DFT results

Ga2NP in P3m1 | PET-OMAD-S (machine-learned potential) | c44: 47.72 GPa
Rb2CoBi2 in Cmcm | PBE | heat of formation: -0.1 eV atom⁻¹
Sn2CGe in Cm | PET-MAD-S 1.6 (machine-learned potential) | bulk elastic modulus: 74 GPa
Sb2SeTe2, 2D form | PBE | IP: 4.9 eV
In5AlSb6 in Immm | TPSS | density of electronic states g(E) within roughly 0.4 eV on either side of the Fermi level: 0.475 states/eV per atom
SrFe2HfO6 in P4/mmm | PBE | heat of formation: -1.9 eV atom⁻¹
In3AlN2As2 in Cmm2, lattice fixed to that of In3AlN2P2 | r2SCAN | mean NN distance: 2.146 Å | mean As-site bond distance (CN = 4): 2.483 Å
Nb3CN2 in C2/m | r2SCAN | volume: 11 Å3/atom
CsRbClI in P4mm, (001) biaxial strain, ε = -1.2% | PBEsol | theoretical lowest direct bandgap: 4.105 eV
ZnGe4S5 in I4/mmm, under an applied pressure of 6 GPa | PET-OMat-S (machine-learned potential) | volume: 18 Å3/atom
gallium in Cmcm | PBEsol (remark: doubtful) | unit-cell parameter b: 8.053 Å; vs experimental value: a = 2.9, b = 8.13, c = 3.17 Å (257 K, diffraction, on the paper's own axes)
CaZn3O4 in R3m | r2SCAN | electron effective mass: 0.25 m0
ZrGeSiO6 in P2 | GLLB-SC | electron effective mass: 0.86 m0
BiAsSTe2 in R3m | MACE-MPA-0+D3(BJ) (machine-learned potential) | c44: 10.78 GPa | VRH Poisson's ratio: 0.206
ordered Si0.5Ge0.5 in P-6m2, (0001) biaxial strain, ε = -0.8% | PBE (remark: doubtful) | mean electronic dielectric constant ε∞: 14.26
BaLaTi2O6 in Fm-3m, [001]–[110] shear strain: +1.12% | LDA | density of electronic states g(E) within roughly 0.2 eV on either side of the Fermi level: 0.244 states/eV per atom | strain energy: 0.482 meV per atom | tangential stress: 1.152 GPa
GaB3SbAs3 in Ima2 | PBEsol | heat of formation: 0.2 eV atom⁻¹
bismuth telluride chloride in P63mc, (0001) biaxial strain, ε = +1.5% | PBE+D3(BJ) | a: 4.307 Å | c-axis lattice parameter: 12.23 Å | ρ_calc: 6.286 g cm⁻³ | mean NN distance: 2.999 Å | distance from chlorine to the closest atom in its first coordination shell: 2.983 Å | distance from chlorine to the furthest atom in its first coordination sphere: 2.983 Å; vs experimental value: unstrained BiTeCl (P63mc): a = 4.241 Å
NaNbO3 in R3m | revPBE | minimum optical phonon frequency ω_min at the Γ point (imaginary modes negative): 107.7 cm⁻¹
Co3PtSi8 in Pmmm | GFN1-xTB (tight binding) | isotropic shear modulus μ (Hill approximation): 28.39 GPa | Young's modulus (Voigt–Reuss–Hill average): 80.08 GPa
Nb5Mn5Si6 in P31m, at 4 GPa | PBE | density of electronic states g(E) within roughly 0.4 eV on either side of the Fermi level: 0.795 states/eV per atom | spin polarization P close to the Fermi level: -6.05 % | maximum local spin moment: 2.507 Bohr magnetons
Ni4Hg3Sn3 in P2/m | LDA | density of electronic states g(E) within roughly 0.2 eV on either side of the Fermi level: 0.440 states/eV per atom
TiSi in Cmmm, -3% uniaxial strain along [001], other dimensions held | PBEsol (remark: without LO-TO splitting) | ω_max(Γ): 397 cm⁻¹
Pb5SSe2Te2 in R3m, +2.4% biaxial strain in the (0001) plane | optB88-vdW | theoretical lowest direct bandgap: 0.715 eV